DFT results

| crystal | symmetry | system | method | result | experiment |
|---|---|---|---|---|---|
| GaAl2PSb2 | P3m1 | on the lattice of GaAl2PAs2 | LDA | average DOS within approximately ±0.2 eV of the Fermi level 0.054 states/eV per atom | - |
| TiWN | I41md | - | PBEsol | average DOS within approximately ±0.2 eV of the Fermi level 0.564 states/eV per atom; Voigt–Reuss–Hill shear modulus 130.1 GPa; VRH-averaged elastic modulus E 336.3 GPa; C11 548.3 GPa; C12 156.0 GPa; C13 177.2 GPa | - |
| Ru2CuNi | #156 | on the lattice of Ru2IrNi | LDA | average DOS within approximately ±0.2 eV of the Fermi level 1.089 states/eV per atom; mean carrier speed at the Fermi energy 3.133 10⁵ m/s | - |
| D022 TaAl3 | #139 | at 3 GPa | rev-vdW-DF2 | average DOS within approximately ±0.2 eV of the Fermi level 0.150 states/eV per atom | - |
| A15 Nb3Sn | #223 | +1.5% biaxial strain in the (001) plane | PBE | average DOS within approximately ±0.2 eV of the Fermi level 1.286 states/eV per atom | - |
| TaAs2 | #139 | - | PBEsol | average DOS within approximately ±0.2 eV of the Fermi level 0.435 states/eV per atom; mean carrier speed at the Fermi energy 9.083 10⁵ m/s; Voigt–Reuss–Hill shear modulus 90.94 GPa; VRH-averaged elastic modulus E 229.4 GPa; C11 269.2 GPa; C12 123.1 GPa | - |
| cubic V3Si | - | - | PW91 | average DOS within approximately ±0.2 eV of the Fermi level 1.498 states/eV per atom | - |
| β-brass (CuZn) | #221 | - | RPBE | average DOS within approximately ±0.2 eV of the Fermi level 0.259 states/eV per atom; mean carrier speed at the Fermi energy 13.34 10⁵ m/s; orientationally averaged unscreened plasma frequency 9.475 eV; product of resistivity and electron mean free path, averaged over directions 7.380 10⁻¹⁶ Ω m² | - |
| GaCu2 | #139 | - | PW91 | average DOS within approximately ±0.2 eV of the Fermi level 0.246 states/eV per atom; mean carrier speed at the Fermi energy 11.01 10⁵ m/s | - |
| Pt | Fm-3m | - | r²SCAN | average DOS within approximately ±0.2 eV of the Fermi level 1.742 states/eV per atom; mean carrier speed at the Fermi energy 4.293 10⁵ m/s; orientationally averaged unscreened plasma frequency 8.881 eV; product of resistivity and electron mean free path, averaged over directions 3.594 10⁻¹⁶ Ω m² | plasma energy = 5.15 eV (Drude fit by eye to infrared optical constants) |
| RuRh | #164 | - | r²SCAN | average DOS within approximately ±0.2 eV of the Fermi level 0.978 states/eV per atom; mean carrier speed at the Fermi energy 4.750 10⁵ m/s; orientationally averaged unscreened plasma frequency 7.608 eV; basal-plane Drude plasma energy ħω_p 8.102 eV; c-axis Drude plasma frequency 6.508 eV; product of resistivity and electron mean free path, averaged over directions 4.937 10⁻¹⁶ Ω m² | - |
| Ni3CdN | Pm-3m | +2% biaxial strain in the (001) plane | AM05 | average DOS within approximately ±0.2 eV of the Fermi level 0.673 states/eV per atom; E_strain 9.055 meV/atom; direction-averaged in-plane stress σ_ip (positive for tension) 6.373 GPa | - |